{"formula": "zinc-blende boron phosphide", "case": "(110)-oriented surface, d_slab = 4.8 Å", "xc": "LDA (VWN)", "remark": "doubtful: it includes the strain energy of another functional's geometry", "surface energy [J/m2]": 2.4}
{"formula": "NaBi", "sg": "P4/mmm, tetragonal", "case": "germanium substituting for bismuth (Ge_Bi), Ge doping level: 25%", "xc": "DFT (PBE)", "density of states within about 0.4 eV of the Fermi level [states/eV per atom]": 0.344}
{"formula": "zinc-blende indium nitride", "xc": "AM05", "volume [Å³/atom]": 16, "measured": "InN (P63mc): volume = 15.39 Å³/atom (diffraction)"}
{"formula": "ordered Mg₀.₃₇₅Zn₀.₆₂₅Te", "sg": "Pmm2, orthorhombic", "xc": "r2SCAN meta-GGA", "lattice constant a [Å]": 4.403, "lattice constant b [Å]": 17.71, "lattice constant c [Å]": 6.253}
{"formula": "ordered Mg₀.₅Zn₀.₅O", "sg": "P3m1, trigonal", "case": "(112̄0)-oriented surface, d_slab = 6.5 Å", "xc": "r2SCAN meta-GGA", "calculated band gap [eV]": 2.6, "measured": "Mg0.5Zn0.5O (alloy): band gap = 4.5 eV (film)"}
{"formula": "SrCu2Sb2", "sg": "P4/nmm", "case": "(100) surface, 6.9 Å film", "xc": "vdW-DF", "density of states within about 0.2 eV of the Fermi level [states/eV per atom]": 0.507}
{"formula": "GaAl2N3", "sg": "P3m1", "case": "neutral N vacancy (next to 4 Al), 24-atom cell", "xc": "DFT (PBEsol)", "remark": "doubtful: the moment doesn't fit the electron count, so bands are partly filled on this k-mesh", "calculated widest gap near the Fermi level [eV]": 1.897, "calculated gap between filled and empty levels [eV]": 0.000, "measured": "GaAl2N3 (alloy, P63mc): band gap = 4.87 eV (film, optical transmittance and reflectance)"}
{"formula": "WSSe", "sg": "R3m", "case": "sheet, 1 layer", "xc": "PBE+D3(BJ)", "remark": "doubtful", "ionization energy [eV]": 5.7}
{"formula": "MoSeTe", "sg": "R3m, rhombohedral", "case": "free-standing 2D crystal, 3L", "xc": "rVV10", "remark": "doubtful", "ionization energy [eV]": 5.6}
{"formula": "ordered In₀.₂Ga₀.₄Al₀.₄N", "sg": "Cm, monoclinic", "case": "neutral missing gallium atom (V_Ga) (site 2 of 2), supercell of 30 atoms", "xc": "DFT (PBEsol)", "mean outward shift of the defect site's first shell of neighbours [Å]": 0.215, "largest shift of a host atom [Å]": 0.237}
{"formula": "BiSbBr₆", "sg": "C2, monoclinic", "xc": "PBE+D3(BJ)", "calculated band gap [eV]": 2.3}
{"formula": "CoPd", "sg": "R3̄m, rhombohedral", "case": "(112̄0)-oriented surface, d_slab = 8.0 Å", "xc": "WC", "net magnetic moment [μB/atom]": 1.1}
{"formula": "Cs₆InAs₃", "sg": "P2₁/m, monoclinic", "case": "cadmium substituting for indium (Cd_In), 1 out of 4", "xc": "DFT (PBE)", "calculated widest gap near the Fermi level [eV]": 0.404, "calculated gap between filled and empty levels [eV]": 0.064}
{"formula": "AlN (aluminum nitride)", "case": "(101̄0)-oriented surface, d_slab = 13.5 Å", "xc": "DFT (PBEsol)", "surface energy [J/m2]": 2.3}
{"formula": "ordered TaAs₀.₇₅P₀.₂₅", "sg": "C2, monoclinic", "xc": "PET-MAD-S 1.6 (machine-learned potential)", "elastic Debye temperature [K]": 366.7}
{"formula": "alpha-cobalt", "xc": "DFT (PBE)", "density of states within about 0.2 eV of the Fermi level [states/eV per atom]": 0.899, "spin polarisation near the Fermi level [%]": -65.72, "largest spin moment on one atom [μB]": 1.635, "measured": "ordered moment = 1.72 μB (for Co, 0 K, neutron diffraction)"}
{"formula": "W₂MoGe₂Si₄", "sg": "Fmm2, orthorhombic", "xc": "PET-OMAD-S (machine-learned potential)", "volume [Å³/atom]": 14}
{"formula": "Ti₂S₃O", "sg": "Amm2, orthorhombic", "xc": "SevenNet-l3i5 (machine-learned potential)", "remark": "doubtful: the cell and its end members may not have kept one structure", "energy of mixing from TiO2 and TiS2 in the P42/mnm structure [meV/atom]": 59.93}
{"formula": "Li₄C₂SO₅", "sg": "C2, monoclinic", "xc": "MACE-MPA-0 (machine-learned potential)", "shear modulus (Hill average) [GPa]": 21.06, "Young's modulus (Hill average) [GPa]": 53.17, "highest zone-centre vibration of the computed cell [cm⁻¹]": 1501, "energy of mixing from Li2CO3 and Li2CS3 in the C2/c structure [meV/atom]": 26.77, "Poisson's ratio (Hill average)": 0.262, "longitudinal speed of sound in a polycrystal [km/s]": 5.720}
{"formula": "ZrO₂ (zirconia)", "sg": "P4₂/nmc, tetragonal", "case": "(100)-oriented surface, d_slab = 9.0 Å", "xc": "r2SCAN meta-GGA", "calculated band gap [eV]": 3.5, "measured": "bulk ZrO2 (tetragonal, P42/nmc): band gap = 5.8 eV"}
{"formula": "BiInSb₂Te₆", "sg": "Cm, monoclinic", "xc": "PET-OMat-S (machine-learned potential)", "remark": "doubtful: it includes the strain energy of another functional's geometry", "formation energy [eV/atom]": -0.2}
{"formula": "CaPd₂Si₂", "sg": "I4/mmm, tetragonal", "case": "(100)-oriented surface, d_slab = 8.3 Å", "xc": "DFT-LDA", "remark": "doubtful", "density of states within about 0.2 eV of the Fermi level [states/eV per atom]": 0.600}
{"formula": "Hf₃Zr₃SiC₂N₃", "sg": "Cm, monoclinic", "case": "(010)-oriented surface, d_slab = 10.0 Å", "xc": "r2SCAN meta-GGA", "work function [eV]": 2.9}
{"formula": "Co₂NiSi₆", "sg": "I4/mmm, tetragonal", "case": "neutral silicon on the cobalt site (Si_Co), supercell of 45 atoms", "xc": "DFT-LDA", "density of states within about 0.4 eV of the Fermi level [states/eV per atom]": 0.233}